Simulation summary

1. CsAlMo2O8 (P-3m1): PBEsol (remark: without LO-TO splitting) highest phonon wavenumber at q = 0 (without LO–TO splitting) 996 cm^-1
2. HfTi3O8 (Pm), +2% biaxial strain in (001), no Poisson relaxation: GFN1-xTB (tight binding) (remark: doubtful: it relaxed to a cell whose proportions differ from the given one's by over 8%) electron effective mass m* 2.83 m_e
3. Au3TaS2Te2 (Cmm2), -2.4% biaxial strain in the (010) plane: r²SCAN unit cell dimension a 8.181 angstrom, b-axis lattice constant 9.058 angstrom, lattice constant c 5.928 angstrom, mass density 8.249 g/cm^3, mean NN distance 2.480 angstrom, shortest Te–X distance (X in the first shell) 2.664 angstrom
4. Na2OsBr6 (Fm-3m): WC magnetic moment 0.22 Bohr magnetons per atom
5. ZrTiSi4 (F222), [010], [100] shear strain component = +3.38%: PET-OMat-S (machine-learned potential) E_strained − E_unstrained 4.863 meV atom⁻¹, σ_shear 2.907 GPa
6. B1 BaSe, at 1 gigapascals: r²SCAN atomic volume 36.2 A^3/atom; vs experiment: BaSe (Fm-3m) at ambient pressure: volume 35.94 Å³/atom (diffraction)
7. Rb4Ca3CdCl12 (Im-3m), +1.5% uniaxial strain along [001], other dimensions held: LDA calculated lowest direct bandgap 4.339 eV
8. Rb2PdC2 (P-3m1), (0001) biaxial strain, ε = -1.5%: PBE (remark: without LO-TO splitting) highest phonon wavenumber at q = 0 (without LO–TO splitting) 1830 cm^-1; vs experiment: unstrained Rb2PdC2 (P-3m1): highest zone-centre phonon 1842 cm⁻¹ (powder, Raman)
9. TaZr2W4Al (P4/mmm): PBEsol density of electronic states g(E) within roughly 0.2 eV on either side of the Fermi level 1.032 states/eV per atom
10. HgMgS2 (P3m1), +1% uniaxial strain parallel to [0001]: SevenNet-l3i5 (machine-learned potential) E_strained − E_unstrained 0.471 meV atom⁻¹, uniaxial normal stress (compression negative) 0.606 GPa
11. Na2Li2TeSe (R3m): PBE harmonic average of the effective mass of holes over crystal directions 0.627 m_e, G_VRH 9.11 GPa, Young's modulus (Voigt–Reuss–Hill average) 24.37 GPa, elastic constant C11 35.13 GPa, elastic constant C12 20.53 GPa
12. H2NiO2 (P-3m1), (0001) biaxial strain, ε = +1.5%: r2SCAN+rVV10 magnetic moment 0.40 Bohr magnetons per atom
13. ZrIr6Ge3Si3 (P-6m2): PBEsol heat of formation -0.39 eV/atom
14. Cu4OsN4 (P-43m): PET-OMat-S (machine-learned potential) wavenumber of the lowest-lying optical phonon at the Brillouin zone centre (negative if imaginary) -104.7 cm^-1
15. Ti2VPt (Fm-3m): r²SCAN magnetic moment 0.25 Bohr magnetons per atom
16. GdPd3 (Pm-3m), +1.6% biaxial strain in the (110) plane, other dimensions held: r²SCAN calculated bandgap energy 0.00 eV
17. Sr3AsSb (Pm-3m): PBEsol mass density 3.981 g/cm^3, mean NN distance 3.122 angstrom, unit cell dimension a 5.766 angstrom, Sr-site bond length averaged over the 2 nearest neighbours 2.883 angstrom
18. H2CdO2 (Cm), -2% uniaxial strain along [100]: PBEsol E_strained − E_unstrained 0.508 meV atom⁻¹, uniaxial normal stress (compression negative) -0.768 GPa
19. MoSSe (P-3m1), (0001) biaxial strain, ε = -3%: PBE+D3(BJ) unit cell dimension a 3.115 angstrom, lattice constant c 12.56 angstrom, mass density 6.513 g/cm^3, mean NN distance 2.425 angstrom, shortest Mo–X distance (X in the first shell) 2.384 angstrom, first-shell Mo bond distance (max.) 2.508 angstrom
20. Ni2AgSn (Fm-3m): PBE (remark: without LO-TO splitting) highest phonon wavenumber at q = 0 (without LO–TO splitting) 193 cm^-1
21. V5CN4 (I4/m): PET-OMat-S (machine-learned potential) elastic constant C44 139.1 GPa, Poisson's ratio (Hill) 0.291, polycrystalline longitudinal sound velocity 8.961 km/s, polycrystalline shear wave velocity 4.868 km/s, Debye temperature from elastic constants 782.5 K
22. TaVO4 (Cmmm), (001) biaxial strain, ε = -0.8%: PBE electronic density of states at the Fermi level N(EF) 0.578 states/eV per atom, spin polarization near the Fermi level 97.64 %, largest local spin magnetic moment μ_spin 1.759 μB, E_strained − E_unstrained 1.990 meV atom⁻¹, average in-plane stress (σxx + σyy)/2 (tensile > 0) -2.720 GPa
23. MnFe2Ni3 (P4/mmm), (001) biaxial strain, ε = +0.5%: PBE magnetic moment 1.53 Bohr magnetons per atom
24. NiSi2 (Fm-3m), at 16 gigapascals: rSCAN (remark: without LO-TO splitting) highest phonon wavenumber at q = 0 (without LO–TO splitting) 386 cm^-1